{"formula": "CoSbH3", "sg": "Cmcm", "xc": "rev-vdW-DF2", "mean atomic volume [A^3/atom]": 10.8}
{"formula": "cubic Li2PdAl", "sg": "F-43m, no. 216", "xc": "vdW-DF", "mean atomic volume [A^3/atom]": 15.0, "measured": "volume 13.72 Å³/atom (diffraction)"}
{"formula": "HfTi4N5", "sg": "R-3m", "case": "-1% biaxial strain in the (0001) plane", "xc": "DFT-PBEsol", "mean atomic volume [A^3/atom]": 9.6}
{"formula": "BaSrTi2O6", "sg": "P4/mmm", "xc": "CHGNet 0.3.0 (machine-learned potential)", "mean atomic volume [A^3/atom]": 12.7}
{"formula": "AuCu5Sn6", "sg": "C2/m", "case": "+1.5% biaxial strain in the (010) plane", "xc": "PET-OMat-S (machine-learned potential)", "mean atomic volume [A^3/atom]": 20.5}
{"formula": "tetragonal ordered Cd0.5Zn0.5O", "sg": "P-4m2, no. 115", "case": "-1.5% uniaxial strain along [100]", "xc": "DFT (LDA)", "mean atomic volume [A^3/atom]": 13.4}
{"formula": "B2 RhIn", "xc": "DFT-PBE", "mean atomic volume [A^3/atom]": 17.0, "measured": "volume 16.32 Å³/atom (diffraction)"}
{"formula": "simple cubic Sn", "case": "at 1 GPa", "xc": "PET-OMAD-S (machine-learned potential)", "mean atomic volume [A^3/atom]": 27.2, "measured": "Sn (I41/amd) at ambient pressure: volume 27.05 Å³/atom (diffraction)"}
{"formula": "GeSiO4", "sg": "Imm2", "xc": "DFT-PBEsol", "mean atomic volume [A^3/atom]": 8.7}
{"formula": "monoclinic HfPtS4", "sg": "P2/m, no. 10", "case": "+0.75% biaxial strain in the (100) plane", "xc": "PBE+D3(BJ)", "mean atomic volume [A^3/atom]": 20.0}
{"formula": "tetragonal CaMnF4", "sg": "I4/mcm, no. 140", "case": "-2.4% biaxial strain in the (001) plane", "xc": "DFT-PBE", "mean atomic volume [A^3/atom]": 12.9}
{"formula": "CdI2-type SiS2", "sg": "P-3m1", "xc": "PBE+D3", "mean atomic volume [A^3/atom]": 18.3, "measured": "SiS2 (I-42d): volume 21.34 Å³/atom (diffraction)"}
{"formula": "Hf2TiGeO8", "sg": "P2", "xc": "DFT-PBEsol", "mean atomic volume [A^3/atom]": 12.4}
{"formula": "CoTe", "sg": "P63/mmc", "case": "at 2 GPa", "xc": "DFT-PBE", "mean atomic volume [A^3/atom]": 17.2}
{"formula": "monoclinic TiSiO4", "sg": "C2, no. 5", "case": "+0.5% biaxial strain in the (100) plane", "xc": "DFT-PBE", "mean atomic volume [A^3/atom]": 19.0}
{"formula": "hexagonal Ag2O", "xc": "PET-MAD-S 1.6 (machine-learned potential)", "mean atomic volume [A^3/atom]": 14.1, "measured": "Ag2O (Pn-3m): volume 17.50 Å³/atom (diffraction)"}
{"formula": "orthorhombic ordered Ga0.75Al0.25As", "sg": "Pmm2, no. 25", "case": "+2% biaxial strain in the (100) plane", "xc": "PET-OMAD-S (machine-learned potential)", "mean atomic volume [A^3/atom]": 23.4}
{"formula": "GaAl2P3", "sg": "I-4m2", "case": "+2% biaxial strain in the (100) plane", "xc": "DFT-PBEsol", "mean atomic volume [A^3/atom]": 20.9}
{"formula": "tetragonal TiVO4", "sg": "I-4m2, no. 119", "case": "started as Pmn21", "xc": "SevenNet-0 (machine-learned potential)", "mean atomic volume [A^3/atom]": 11.6}
{"formula": "tetragonal HfTi2N3", "sg": "I4/mmm, no. 139", "case": "+1.5% biaxial strain in the (001) plane", "xc": "PET-MAD-S 1.6 (machine-learned potential)", "mean atomic volume [A^3/atom]": 10.6}
{"formula": "InGaAl2P4", "sg": "P3m1", "xc": "DFT-r2SCAN", "mean atomic volume [A^3/atom]": 21.7}
{"formula": "rhombohedral AgSn2As2", "sg": "R-3m, no. 166", "xc": "DFT-PBEsol", "mean atomic volume [A^3/atom]": 22.8}
{"formula": "trigonal AuBNI", "sg": "P3m1, no. 156", "xc": "rev-vdW-DF2", "mean atomic volume [A^3/atom]": 18.8}
{"formula": "tetragonal AgZr2", "sg": "I4/mmm, no. 139", "xc": "DFT-PBE", "mean atomic volume [A^3/atom]": 21.5, "measured": "volume 21.08 Å³/atom (diffraction)"}
{"formula": "cubic NbV", "sg": "Pm-3m, no. 221", "xc": "DFT (LDA)", "mean atomic volume [A^3/atom]": 15.0}
{"formula": "trigonal ordered CuGa0.5Al0.5O2", "sg": "P-3m1, no. 164", "xc": "DFT (LDA)", "mean atomic volume [A^3/atom]": 10.2}
{"formula": "orthorhombic CaMgTi2O6", "sg": "Imm2, no. 44", "xc": "DFT-PBE", "mean atomic volume [A^3/atom]": 11.0}
{"formula": "cubic LiI", "sg": "Fm-3m, no. 225", "xc": "MACE-MPA-0+D3(BJ) (machine-learned potential)", "mean atomic volume [A^3/atom]": 25.5, "measured": "volume 27.00 Å³/atom (diffraction)"}
{"formula": "ZrGeO4", "sg": "I-4m2", "xc": "DFT-PBE", "mean atomic volume [A^3/atom]": 13.0, "measured": "ZrGeO4 (I41/a): volume 10.41 Å³/atom (diffraction)"}
{"formula": "Mo3RuCo2Si3", "sg": "P3m1", "xc": "DFT-PBE", "mean atomic volume [A^3/atom]": 15.1}
{"formula": "rhombohedral PbLa2TiO6", "sg": "R-3, no. 148", "case": "at 1.5 GPa", "xc": "DFT-PBE", "mean atomic volume [A^3/atom]": 15.1}
{"formula": "tetragonal ordered CdSe0.8Te0.2", "sg": "I-4m2, no. 119", "xc": "PET-MAD-S 1.6 (machine-learned potential)", "mean atomic volume [A^3/atom]": 30.1}